Q: What does r2SCAN give for rhombohedral lithium osmate (space group R-3, rhombohedral)?
A: The average volume per atom is 10.8 Å3/atom.

Q: What does HSEsol give for TlCaI3 (space group Imma)?
A: The average volume per atom is 41.5 Å3/atom.

Q: What does r²SCAN+rVV10 give for trigonal Mn4CuBi4 (space group P-3m1, trigonal)?
A: The average volume per atom is 22.4 Å3/atom.

Task: estimate the r2SCAN result for monoclinic AcSI (space group P2_1/c, monoclinic).
Answer: average volume per atom 35.1 Å3/atom

Q: What does r2SCAN give for Ni2CuGa4 (space group P4/mmm)?
A: The average volume per atom is 13.4 Å3/atom.

Task: estimate the r²SCAN+U result for orthorhombic yttrium chromite.
Answer: average volume per atom 10.9 Å3/atom

Task: estimate the r²SCAN+U result for Sr2FeReO6 (space group Fm-3m).
Answer: average volume per atom 12.3 Å3/atom

Task: estimate the r²SCAN+D4 result for (As4S4)(NH3)2 (space group C2).
Answer: average volume per atom 18.6 Å3/atom

Q: What does r²SCAN+rVV10 give for K2AgF4 (space group P21/c)?
A: The average volume per atom is 16.9 Å3/atom.
In the lab, K2AgF4 (Cmce) shows a volume of 17.95 Å³/atom (200 K, diffraction).

Task: estimate the r2SCAN result for monoclinic MnCrO3(OH) (space group Pm, monoclinic).
Answer: average volume per atom 8.4 Å3/atom

Task: estimate the r²SCAN+U result for spinel Ni3O4.
Answer: average volume per atom 9.7 Å3/atom

Task: estimate the HSE06 result for orthorhombic BaLu2ZnO5 (space group Pnma, orthorhombic).
Answer: average volume per atom 13.3 Å3/atom